Simulation summary

Q: What does r2SCAN meta-GGA give for tetragonal manganese iron hydride (Mn2FeH5) in P4/nmm?
A: The rigidity modulus is 52 GPa and the Young's modulus of elasticity is 130 GPa.

Q: What does r2SCAN+U give for rhombohedral B2GeO6V in R-3?
A: The rigidity modulus is 108 GPa and the Young's modulus of elasticity is 270 GPa.

Task: estimate the r2SCAN meta-GGA result for tetragonal BBeO5Ta in P4/nmm.
Answer: rigidity modulus 95 GPa and Young's modulus of elasticity 246 GPa

Q: What does r2SCAN meta-GGA give for orthorhombic Ir-Ga compound Ir2Ga3 in Pbcn?
A: The rigidity modulus is 49 GPa and the Young's modulus of elasticity is 135 GPa.

Task: estimate the r2SCAN meta-GGA result for Cs2Au5In8 in R-3m.
Answer: rigidity modulus 15 GPa and Young's modulus of elasticity 39 GPa

Task: estimate the r2SCAN+U result for zircon O4ScV.
Answer: rigidity modulus 47 GPa and Young's modulus of elasticity 129 GPa

Task: estimate the r2SCAN meta-GGA result for Cr2Co4Ga7 in R-3m.
Answer: rigidity modulus 73 GPa and Young's modulus of elasticity 186 GPa

Task: estimate the r2SCAN+U result for trigonal As2NiO6 in P-31m.
Answer: rigidity modulus 96 GPa and Young's modulus of elasticity 244 GPa

Task: estimate the r2SCAN meta-GGA result for tetragonal BiLa4LuO24V6 in I-4m2.
Answer: rigidity modulus 35 GPa and Young's modulus of elasticity 96 GPa

Q: What does r2SCAN meta-GGA give for GdSiBO5 in P31?
A: The rigidity modulus is 84 GPa and the Young's modulus of elasticity is 216 GPa.

Q: What does r2SCAN meta-GGA give for rhombohedral sodium yttrium oxide (NaYO2) in R-3m?
A: The rigidity modulus is 58 GPa and the Young's modulus of elasticity is 144 GPa.

Task: estimate the r2SCAN meta-GGA result for rhombohedral Bi4CuGeIr7Se8Te3 in R3.
Answer: rigidity modulus 70 GPa and Young's modulus of elasticity 176 GPa

Task: estimate the r2SCAN meta-GGA result for Tc in P63/mmc.
Answer: rigidity modulus 153 GPa and Young's modulus of elasticity 396 GPa
Experiment gives Tc (hcp, P63/mmc) a shear modulus of 123 GPa (polycrystal, 298 K) and a Young's modulus of 322 GPa (polycrystal, 298 K).

Q: What does r2SCAN meta-GGA give for monoclinic titanium tantalum carbide (TiTa5C6) in C2/m?
A: The rigidity modulus is 230 GPa and the Young's modulus of elasticity is 560 GPa.
Measurements on TiTa5C6 (alloy, Fm-3m) find a Young's modulus of 544 GPa.

Task: estimate the r2SCAN meta-GGA result for cubic ruthenium phosphide (RuP3) in Im-3.
Answer: rigidity modulus 69 GPa and Young's modulus of elasticity 182 GPa

Task: estimate the r2SCAN+rVV10 result for cubic lanthanum oxide (La4O) in Pm-3m.
Answer: rigidity modulus 25 GPa and Young's modulus of elasticity 64 GPa

Q: What does r2SCAN+rVV10 give for rhombohedral potassium scandium sulfide (KScS2) in R-3m?
A: The rigidity modulus is 36 GPa and the Young's modulus of elasticity is 89 GPa.

Task: estimate the r2SCAN meta-GGA result for cubic Ru-Hf-Ga compound Ru2HfGa in Fm-3m.
Answer: rigidity modulus 85 GPa and Young's modulus of elasticity 224 GPa

Q: What does r2SCAN meta-GGA give for monoclinic GeO6Si2 in C2?
A: The rigidity modulus is 38 GPa and the Young's modulus of elasticity is 86 GPa.

Q: What does r2SCAN meta-GGA give for Li3Lu6Ag3Mg20S32 in R32?
A: The rigidity modulus is 49 GPa and the Young's modulus of elasticity is 120 GPa.

Task: estimate the r2SCAN meta-GGA result for tetragonal calcium hafnium vanadium oxide (CaHfV2O8) in I-4.
Answer: rigidity modulus 64 GPa and Young's modulus of elasticity 170 GPa

Task: estimate the r2SCAN+rVV10 result for trigonal Pa-U-Mo-Re compound PaU3MoRe in P3m1.
Answer: rigidity modulus 116 GPa and Young's modulus of elasticity 290 GPa

Task: estimate the r2SCAN meta-GGA result for cubic scandium iridium boride (ScIr3B) in Pm-3m.
Answer: rigidity modulus 132 GPa and Young's modulus of elasticity 338 GPa

Q: What does r2SCAN meta-GGA give for tetragonal Ag2CdGeTe4 in I-42m?
A: The rigidity modulus is 14 GPa and the Young's modulus of elasticity is 38 GPa.

Task: estimate the r2SCAN+rVV10 result for rhombohedral thallium gallium oxide (TlGaO2) in R32.
Answer: rigidity modulus 24.3 GPa and Young's modulus of elasticity 65.8 GPa

Q: What does r2SCAN+rVV10 give for rhombohedral Cs2Ge2HfO6 in R-3m?
A: The rigidity modulus is 63 GPa and the Young's modulus of elasticity is 160 GPa.

Task: estimate the r2SCAN meta-GGA result for hexagonal Al4C4Ge in P63mc.
Answer: rigidity modulus 117 GPa and Young's modulus of elasticity 281 GPa

Q: What does r2SCAN meta-GGA give for hexagonal Tc-Ru-Pt compound Tc6RuPt in P-6m2?
A: The rigidity modulus is 170 GPa and the Young's modulus of elasticity is 431 GPa.

Q: What does r2SCAN meta-GGA give for HfTa4AlGe2 in I4/mcm?
A: The rigidity modulus is 115 GPa and the Young's modulus of elasticity is 287 GPa.

Q: What does r2SCAN+U give for trigonal nickel oxide (Ni11O12) in P3112?
A: The rigidity modulus is 98 GPa and the Young's modulus of elasticity is 251 GPa.

Task: estimate the r2SCAN meta-GGA result for orthorhombic lanthanum ruthenium iridium boride (La3Ru4Ir4B6) in Fmmm.
Answer: rigidity modulus 108 GPa and Young's modulus of elasticity 276 GPa

Task: estimate the r2SCAN+rVV10 result for monoclinic indium gallium nitride (InGa2N3) in Cc.
Answer: rigidity modulus 87 GPa and Young's modulus of elasticity 225 GPa